Computed values

Compound  Symmetry  Case  lab value  Method  Remark  Result
Zn2SSe  Pmm2  P substituting for S (site 1 of 3), 1 in 6  -  TASK  -  computed maximum gap around the Fermi energy 3.087 eV; computed energy separation between the highest filled and lowest empty states 0.000 eV
Ba2MgAu3Zn4  P-4m2  Cd substituting for Mg, 1 in 4  -  rMS-RPBEl  -  DOS near EF (about ±0.4 eV) 0.508 states/eV per atom
Y2Cu3Zn4Al  P-4m2  Ga_Al, 1/4 substitution  -  HSE06  -  DOS near EF (about ±0.4 eV) 0.437 states/eV per atom
V3C  Pmmn  -  -  r2SCAN  -  a 4.184 angstrom; lattice constant b 7.871 angstrom; c lattice constant 2.797 angstrom
CaTiN2  Pmmn  -  volume 13.41 Å³/atom (293 K, diffraction)  r2SCAN  -  cell volume per atom 13.4 Å³/atom
ZrSnSe4  Cmc21  atomically thin sheet, 1-layer  -  HSE06+D3(BJ)  doubtful: it includes the strain energy of another functional's geometry  enthalpy of formation -0.83 eV/atom
Pb3SSeTe  P3m1  Bi substituting for Se (site 2 of 2), 1 in 6  -  r2SCAN+rVV10  doubtful  cell spin magnetic moment 0.127 μB; maximum local spin moment 0.036 μB
Cu2ZnCdGa2S6  P1  -  -  r2SCAN+D4  -  cell volume per atom 19.5 Å³/atom
fergusonite LaNbO4  -  Hf_Nb, 1/4 substitution  LaNbO4 (C2/c): optical gap 4.35 eV (from a fit that allows for excitons, at an unstated temperature, by diffuse reflectance, on a powder)  PBEsol  -  computed maximum gap around the Fermi energy 3.575 eV; computed energy separation between the highest filled and lowest empty states 0.000 eV
zinc blende GaAs  F-43m  Sb_Ga, x_Sb = 3.7%  -  r2SCAN  -  a 5.705 angstrom; relative change in mean atomic volume 2.062 %
LaPd2Al2  P4/nmm  Zn_Pd (4-fold site), 1/16 substitution  -  r2SCAN  doubtful  energy of substitution 1.01 eV
RuIr4  I4/m  -  -  r2SCAN+rVV10  -  DOS near EF (about ±0.2 eV) 0.836 states/eV per atom
K3CuC4N4  R3c  As_C (2-fold site), 1/8 substitution  -  r2SCAN+D3(BJ)  doubtful: the run may have ended in a false, metastable or unconverged electronic or spin state  computed energy separation between the highest filled and lowest empty states 0.000 eV
SrIn5  P6/mmm  -  -  PBEsol  -  DOS near EF (about ±0.2 eV) 0.486 states/eV per atom
Ca2MgWN4  Pmn21  (110) facet, 9.5 Å thick film  -  HSE06  -  electron affinity (EA) 1.26 eV
SrLa5In6  Immm  (100) facet, 8.3 Å thick film  -  MACE-MPA-0 (machine-learned potential)  -  surface energy 0.65 J m⁻²